Simulation summary

Formula & Space group & System & Functional & Result & observed \\
\hline
MgScTi(PO4)3 & R3c & - & r2SCAN+U & incompressibility 126 GPa & - \\
Ca₂Y₂Al₄O₁₁ & Cm & - & r2SCAN meta-GGA & r2SCAN Boltzmann-transport lattice thermal conductivity κl along the best-conducting direction at 300 K 3.16 W m-1 K-1 & - \\
SrLaGa₃O₇ & Cmm2 & - & r2SCAN, harmonic & lowest zone-centre optical mode frequency calculated with r2SCAN (negative if imaginary) 59 cm-1; max. phonon frequency at q = 0 (r2SCAN, without NAC) 810 cm-1; lowest cell-doubling phonon frequency (r2SCAN, negative if imaginary) 41 cm-1; largest imaginary phonon frequency (r2SCAN, given as negative, 0 if none) 0 cm-1; ω_max (r2SCAN) 822 cm-1; first moment of the normalized r2SCAN phonon density of states 336 cm-1 & - \\
TlPbCuAs₂S₅(112) surface & P-1 & - & r2SCAN+rVV10 & surface energy σ 0.37 J m⁻² & - \\
Y₃HfN₄ & Cmmm & - & r2SCAN, harmonic & ω_max (r2SCAN) 600 cm-1; lowest cell-doubling phonon frequency (r2SCAN, negative if imaginary) 83 cm-1; r2SCAN upper-to-lower edge frequency ratio of the lowest phonon band gap (1 if no gap) 1.075 & - \\
YCBr & C2/m & - & r2SCAN meta-GGA & 300 K resistivity of 8-nm-wide square nanowires from r2SCAN, corrected for spin-orbit interaction where applicable 44.7 micro-ohm cm; Drude momentum relaxation time of electrons at 300 K in r2SCAN, with any spin-orbit coupling correction included 5.5 fs; phonon-limited resistivity at 77 K from the Ziman formula (r2SCAN, including any spin-orbit correction) 9.70 micro-ohm cm; unscreened plasma frequency (r2SCAN, spin-orbit corrected where applicable) 3.65 eV; d ln ρe-ph/dT at T = 300 K (r2SCAN, SOC-corrected where applicable) 0.396 % per K; resistivity anisotropy ρ_max/ρ_min 313.39 & - \\
Zn₂TaN₃ & Cmc2₁ & - & HSE06 hybrid DFT & calculated VBM–CBM gap 3.61 eV & Zn2TaN3 (alloy, P63mc): band gap 2.4 eV (film, UV-Vis absorption) \\
La2In & P63/mmc & (11-20) surface & DFT (PBEsol) & electron work function 3.24 eV & - \\